rutile stannic oxide (P4_2/mnm), under biaxial strain of +1.2% in the (110) plane by HISS => computed band gap 3.75 eV; vs expt.: unstrained SnO2 (rutile, P42/mnm): band gap = 3.6 eV (direct, low temperature)
Mg2ZnO3 (P3m1), 12 GPa by hybrid DFT (HSE06) => computed band gap 3.80 eV
Ta2Re2S7Se (P3m1) by HSE06+D3(BJ) => computed band gap 0.00 eV
ScPtNiZn (F222) by r2SCAN+rVV10 => computed band gap 0.00 eV
ordered SnW0.5Mo0.5S4 (P3m1) by DFT-LDA => computed band gap 0.00 eV
Ca4Zr3PbO12 (Im-3m) by evGW0@PBEsol => computed band gap 4.25 eV
BeZnCd2SeTe3 (Amm2) by HISS+SOC => computed band gap 1.76 eV
HgSc2Se4 (P-42m) by B1WC => computed band gap 1.94 eV
NaBaBO3 (C2/m) by hybrid DFT (HSE06) => computed band gap 5.53 eV
chalcopyrite zinc tin nitride (I-42d), uniaxial strain ε = +2% along [001] by mBJ => computed band gap 0.99 eV
dinickel boride (Ni2B) (I4/mcm) by WC => computed band gap 0.00 eV; vs expt.: band gap = 0 eV (metallic, no gap)
K2LuInO4 (P2/m) by WC => computed band gap 2.36 eV
r-BN (R3m), +2% uniaxial strain along [11-20] by GFN1-xTB (tight binding) => computed band gap 3.95 eV; vs expt.: unstrained BN (3-layer polytype, R3m): optical gap = 5.95 eV (8 K, micro-photoluminescence)
K3SeH (Pm-3m) by r2SCANh => computed band gap 4.09 eV
Cd2Zn4S3Te3 (P3m1) by LDA+U+SOC => computed band gap 0.00 eV
Zr3SiO (Cmcm) by OFR2 => computed band gap 0.00 eV